Calculated properties

* orthorhombic MoCu₂Se₄ (#42): r²SCAN+rVV10 average volume per atom 23 Å3/atom
* orthorhombic C₆H₂Br₂N₂O (#19): rVV10 average volume per atom 14 Å3/atom [experimental value: volume = 13.87 Å³/atom (200 K, diffraction)]
* In2CuMnS4 (Amm2): r²SCAN average volume per atom 23 Å3/atom
* orthorhombic MgPb₂Se₃ (#71): r²SCAN average volume per atom 27 Å3/atom
* orthorhombic Sn₄CuLiScHf (#25): PET-OMat-S (machine-learned potential) average volume per atom 21 Å3/atom
* HfZr2CoNi2Al3 (Amm2), +1% biaxial strain in the (001) plane: SOGGA average volume per atom 15 Å3/atom
* tetragonal Pd₃Sc₂Y (#123), at 10 GPa: PET-OMat-S (machine-learned potential) average volume per atom 18 Å3/atom
* hexagonal Bi₂GaLa (#191): MACE-MPA-0 (machine-learned potential) average volume per atom 30 Å3/atom [experimental value: volume = 29.10 Å³/atom (295 K, diffraction)]
* hexagonal ZnLaSb (#194): r²SCAN average volume per atom 26 Å3/atom
* rhombohedral In₆O (#166): r²SCAN average volume per atom 31 Å3/atom
* tetragonal NiPt₄Fe₅ (#123), +1.5% uniaxial deformation along [001]: PET-OMat-S (machine-learned potential) average volume per atom 13 Å3/atom
* cubic Co₄VTi (#216): r²SCAN average volume per atom 12 Å3/atom
* monoclinic ordered Zn₀.₂₅Cd₀.₇₅S (#6): PBEsol average volume per atom 23 Å3/atom
* orthorhombic Nb₂Se₅ (#59): r²SCAN+D3(BJ) average volume per atom 32 Å3/atom
* NbW3S7Se (P3m1): rev-vdW-DF2 average volume per atom 19 Å3/atom
* β-MnB: PBEsol average volume per atom 8 Å3/atom [experimental value: volume = 8.59 Å³/atom (300 K, diffraction)]
* monoclinic Mo₂ZrSe₄Te₂ (#8), under biaxial strain of +1.5% in the (010) plane: r²SCAN+rVV10 average volume per atom 24 Å3/atom
* trigonal ordered In₀.₅Al₀.₅Sb (#156): LDA average volume per atom 31 Å3/atom
* wurtzite GaP, at 6 GPa: PET-OMAD-S+D3(BJ) (machine-learned potential) average volume per atom 18 Å3/atom [experimental value: GaP (F-43m) at ambient pressure: volume = 20.24 Å³/atom (diffraction)]
* orthorhombic ZnIr₃La₄ (#25), +1.5% uniaxial deformation along [100]: r²SCAN average volume per atom 25 Å3/atom
* monoclinic FeLaBaAsO₆ (#8): PBEsol average volume per atom 12 Å3/atom
* Fe3Se (Cmcm): r²SCAN average volume per atom 14 Å3/atom
* SiH8 (I-4m2): PET-OMAD-S+D3(BJ) (machine-learned potential) average volume per atom 10 Å3/atom
* orthorhombic NiPd₆Co₂ (#69), under biaxial strain of -1.5% in the (001) plane: PBEsol average volume per atom 13 Å3/atom